Simulation summary

- Au5Ba2Sb2As (P-4m2, no. 115): PET-OMat-S (machine-learned potential) bulk modulus 57 GPa
- PtTe5, (100)-oriented film, t ≈ 10 Å, outermost Te atoms replaced with Se: r2SCAN density of states within about 0.2 eV of the Fermi level 0.486 states/eV per atom
- Pd5Al6 (C2/m), (110) surface, 11.0 Å film: r2SCAN density of states within about 0.2 eV of the Fermi level 0.425 states/eV per atom
- ScYGe2 (Pmc2_1, no. 26), (010)-oriented surface, slab thickness = 11.1 Å: HSE06 work function 3.51 eV
- CaCu6As2 (P4/mmm), neutral Cu vacancy (14-fold site), 36-atom cell, from the pure elements: HSE06 (remark: doubtful: it includes the strain energy of another functional's geometry) defect formation energy 1.20 eV
- InZnNi4Hf2 (P-3m1, no. 164), (10-10)-oriented surface, slab thickness = 10.8 Å: r2SCAN work function 3.90 eV
- Mo2Se3Te (Pm, no. 6), neutral Se vacancy defect (VSe) (site 1 of 3), 24 atoms/cell: r2SCAN density of states within about 0.4 eV of the Fermi level 0.343 states/eV per atom
- Cr5S8 (C2/m, no. 12), neutral N interstitial defect (N_i), 26 atoms/cell: PBEsol (remark: not the ground state) largest shift of a host atom 0.801 Å
- W4NbZr (F-43m, no. 216), W-site Hf (HfW), 1 out of 16: OFR2 density of states within about 0.4 eV of the Fermi level 0.496 states/eV per atom
- beta′-AlNi2Ti: r2SCAN lattice constant a 5.848 Å, density 6.383 g/cm³, mean distance to the nearest neighbour 2.532 Å, mean distance from Ni to its 8 nearest neighbours 2.532 Å; vs experiment: a = 5.87 Å, density = 6.38 g/cm³ (DO3)
- Au8Ge (I4/mmm), (110) surface, 6.2 Å film: PET-OMat-S (machine-learned potential) surface energy 0.82 J/m2
- Pt5Y4Ca (P4/mmm, no. 123): PET-OMAD-S (machine-learned potential) energy of formation -1.12 eV/atom
- Pd4VTa3 (I4mm, no. 107): PET-OMat-S (machine-learned potential) transverse speed of sound in a polycrystal 1.922 km/s, elastic Debye temperature 255.6 K
- Cd6SSe4Te (C2, no. 5), (100)-oriented surface, slab thickness = 19.4 Å: LDA (remark: doubtful: it includes the strain energy of another functional's geometry) surface energy 0.41 J/m2
- Ni3CoFe (R3m, no. 160), (11-20)-oriented surface, slab thickness = 8.6 Å: PBEsol surface energy 2.74 J/m2
- V2AlC MAX phase (P63/mmc), Pb substituting for V, 6.25% Pb: LDA density of states within about 0.4 eV of the Fermi level 0.537 states/eV per atom
- Sn2Cu (Fm-3m, no. 225): HSEsol (remark: doubtful) density of states within about 0.2 eV of the Fermi level 0.425 states/eV per atom, mean Fermi velocity 12.56 10⁵ m/s
- TaWMo5 (I4mm), neutral Mo vacancy (site 5 of 5), 35-atom cell: r²SCAN+SOC density of states within about 0.4 eV of the Fermi level 0.541 states/eV per atom
- Sn2PdMg2, (101)-oriented film, ~9 Å thick, indexed on the ordered crystal's axes: HSE06 theoretical band gap 0.00 eV
- Co8MoTaTi2 (Pmm2, no. 25), Ti-site Zr (ZrTi) (next to 12 Co, 2 Ta and 2 Ti), 1 out of 4: v2-sregTM (remark: doubtful) net spin moment of the cell 8.667 μB
- chalcopyrite zinc tin antimonide, Sn-site Mn (MnSn), 10% Mn-doped: r2SCAN lattice constant a 6.291 Å, lattice constant c 12.60 Å, mean distance from the doped site to its 4 nearest neighbours 2.693 Å, change in volume per atom -1.189 %
- Ti2IrRhCo2Al2 (P-4m2), Hf substituting for Ti, 1 in 8: r2SCAN lattice constant a 4.248 Å, lattice constant c 6.005 Å, mean distance from the doped site to its 8 nearest neighbours 2.651 Å, change in volume per atom 1.303 %
- Sc3Ta2NbC6 (C2/m), (010) surface, 4.8 Å film: PBEsol work function 3.94 eV
- yavapaiite-type HfBaP2O8, P-site Ge (GeP), 1 out of 6: r2SCAN substitution energy 5.37 eV
- MoSrF6 (P312, no. 149): r2SCAN lattice constant a 5.392 Å, lattice constant c 5.354 Å
- YScO3 (Pnma), Sb substituting for Sc, 1 in 8: r²SCAN+D3(BJ) theoretical widest gap near the Fermi level 2.302 eV, theoretical gap between filled and empty levels 2.302 eV; vs experiment: YScO3 (amorphous): band gap = 6.0 eV (film)
- Ge3SSeTe (Cm, no. 8): PBEsol volume 22.3 Å³/atom
- MgZn7SeTe7 (Pmm2): HSE06 energy of formation -0.70 eV/atom
- CuSe2Cl (P2_1/c, no. 14), two-dimensional crystal, layer count 2: r²SCAN+D3(BJ) mean electron mass 1.12 m_e
- PdPtZrMg (F-43m, no. 216), Mg-site In (InMg), 1 out of 8: PBEsol density of states within about 0.4 eV of the Fermi level 0.598 states/eV per atom
- CrPO4F (C2/c, no. 15), O-site N (NO) (site 1 of 2), 1 out of 16: r2SCAN net spin moment of the cell 7 μB, largest spin moment on one atom 1.893 μB
- CdRb2K2P2 (R3m, no. 160): SCAN+rVV10 volume 37.5 Å³/atom